According to HSE06, C2MgMnO6 (R-3) (-1.5% biaxial strain in the (10-10) plane) has a calculated E_gap of 5.44 eV.

As measured, Co2FeSn (Fm-3m) has a saturation moment per atom of 1.295 μB (film, 5 K, magnetometry). According to PBEsol, Heusler Co2FeSn (Fm-3m) has a net spin moment of 1.38 μB per atom.

At the r²SCAN level, SrGa2O4 (Pnma) (on the lattice of SrAl2O4) shows a wavenumber of the lowest-lying optical phonon at the Brillouin zone centre (negative if imaginary) of 103.5 1/cm.

At the PBEsol level, Ca2NbO6Sc (Fm-3m) (remark: without LO-TO splitting) shows a highest optical phonon frequency at Γ of 891 1/cm.

At the PBEsol level, TaIr2 (Cmcm) shows a volume per atom of 15.1 Å3/atom.

According to PBEsol, AgPdSi2Sr (I-4m2) has a C33 of 163.0 GPa, a C44 of 55.90 GPa, an isotropically averaged Drude plasma energy of 5.304 eV, an in-plane Drude plasma frequency of 4.842 eV, an ω_p ∥ c of 6.124 eV and an orientation-averaged ρλ product of 12.47 10⁻¹⁶ Ω m².

At the SG4 level, Nb2Ti3Zn (Cmmm) (on the lattice of Ti3Mo2Zn) shows an electronic density of states near the Fermi level (within about 0.2 eV) of 1.258 states/eV per atom.

According to PBEsol, ordered In0.25Ga0.75P0.75As0.25 (R3m) (-1% biaxial strain in the (0001) plane) has a ΔE vs. the undeformed cell of 2.270 meV/atom and a mean in-plane stress σ_∥ (positive = tensile) of -1.679 GPa.